Computed values

According to r²SCAN+D3(BJ), S5 Te3 V2 W2 (Cm, no. 8) has a unit-cell edge length a of 25.79 angstrom, a lattice constant b of 3.316 angstrom, a length of lattice vector c of 5.738 angstrom, a density of 6.918 g/cm^3, a mean nearest-neighbour (NN) spacing of 2.442 angstrom and a β (conventional cell) of 97.77 deg.
According to GGA-PBEsol, Al1 Ga1 N2 (P3m1, no. 156) (+2% strain applied along the [0001] axis) has a unit-cell edge length a of 3.135 angstrom, a length of lattice vector c of 5.197 angstrom, a density of 4.683 g/cm^3, a mean nearest-neighbour (NN) spacing of 1.918 angstrom, a shortest N–neighbor distance in the first coordination shell of 1.909 angstrom and a maximum distance from N to its first-shell neighbors of 1.980 angstrom.
According to GGA-PBE, B27 TiSi (-2.25% (001) biaxial strain) has a unit-cell edge length a of 6.387 angstrom, a lattice constant b of 3.565 angstrom, a length of lattice vector c of 5.065 angstrom, a density of 4.375 g/cm^3, a mean nearest-neighbour (NN) spacing of 2.457 angstrom and a shortest Si–neighbor distance in the first coordination shell of 2.377 angstrom. In the lab, TiSi (Pnma) shows a = 6.55, b = 3.64, c = 4.99 Å (published cell of synthetic TiSi, on the paper's own axes). In the lab, unstrained TiSi (Pnma) shows a density of 4.21 g/cm³ (X-ray).
At the GGA-PBE level, B2 Er3 Ni13 (P6/mmm, no. 191) shows a unit-cell edge length a of 4.910 angstrom and a length of lattice vector c of 10.87 angstrom. In the lab, it shows a = 4.901 Å (298 K).